Simulation summary

Hg5 Se3 Te2 (space group Imm2, No. 44), pressurized to 4 GPa | r2SCAN | mean atomic volume 29.5 A^3/atom
C2H7ClN4O4Te (space group P-1, No. 2) | rVV10 | mean atomic volume 11.5 A^3/atom
C24H12Cl4N4O2S8 (space group P-1, No. 2), pressurized to 3 GPa | r²SCAN+D3(BJ) | mean atomic volume 11.2 A^3/atom; vs lab value: C24H12Cl4N4O2S8 (P-1) at ambient pressure: volume = 13.26 Å³/atom (293 K, diffraction)
Mn (space group P63/mmc, No. 194) | MEAM (force field) | mean atomic volume 12.5 A^3/atom; vs lab value: Mn (I-43m): volume = 12.20 Å³/atom (diffraction)
stannite Cu2HgSiTe4 (space group I-42m), -1% uniaxial strain along [100] | r2SCAN | mean atomic volume 27.9 A^3/atom
Ba1 Co1 H6 Na1 (space group F-43m, No. 216) | r2SCAN | mean atomic volume 12.0 A^3/atom
In2 O5 Zn2 (space group P-3m1, No. 164) | r²SCAN+rVV10 | mean atomic volume 11.8 A^3/atom
Fe3 Ni3 Pd2 Pt4 (space group P2/m, No. 10) | EAM (force field) | mean atomic volume 12.8 A^3/atom
Al4 As3 In1 N2 (space group I-4m2, No. 119) | SevenNet-0 (machine-learned potential) (remark: doubtful: it relaxed to a cell whose proportions differ from the given one's by over 8%) | mean atomic volume 17.9 A^3/atom
Ga7 N5 P2 (space group I-4m2, No. 119) | PET-OMAD-S (machine-learned potential) | mean atomic volume 13.5 A^3/atom
Al6 As5 P1 (space group R3, No. 146) | r2SCAN | mean atomic volume 22.4 A^3/atom
As2 O6 Te1 (space group Aea2, No. 41) | r2SCAN | mean atomic volume 13.6 A^3/atom